Computed values

formula	space group	system	functional	remark	result	experiment
Hf3Rh2Co	P4/mmm	point defect Ir_Rh, Ir doping level: 25%	PBEsol+DMFT	doubtful: the result may owe much to the strain of another method's geometry	max. long-lived d moment (PM state) 0.563 μB; maximum equal-time d-shell moment 1.520 μB	-
NbIr	P4/mmm	Sn substituting for Ir, 1 in 16	PET-OMat-S (machine-learned potential)	-	substitutional energy 0.92 eV	-
rocksalt lead(II) telluride	Fm-3m	point defect Ta_Pb, sublattice concentration 1/16	HSE06 hybrid DFT	doubtful	theoretical maximum gap around the Fermi energy 0.925 eV	undoped PbTe (rock salt, Fm-3m): band gap = 0.19 eV (4 K, earlier experiment)
Ti3Ru	Cmcm	-	SevenNet-0 (machine-learned potential)	-	lowest optical-branch frequency at the BZ center (negative for an imaginary mode) 80.13 cm⁻¹	-
La2Au3ZnGa4	P-4m2	-	DFT (PBEsol)	-	average DOS within approximately ±0.4 eV of the Fermi level 0.479 states/eV per atom	-
Mg5Y(10-10) slab	R32	6.4 Å thick	r2SCAN meta-GGA	-	theoretical electronic band gap 0.00 eV	-
In2Al3As5	Cm	(010) surface, 8.3 Å film	HISS	-	ionization energy 5.92 eV	-
CdHgOSe(100) slab	Pca2_1	10.0 Å thick	DFT (PBEsol)	-	EA 5.04 eV	-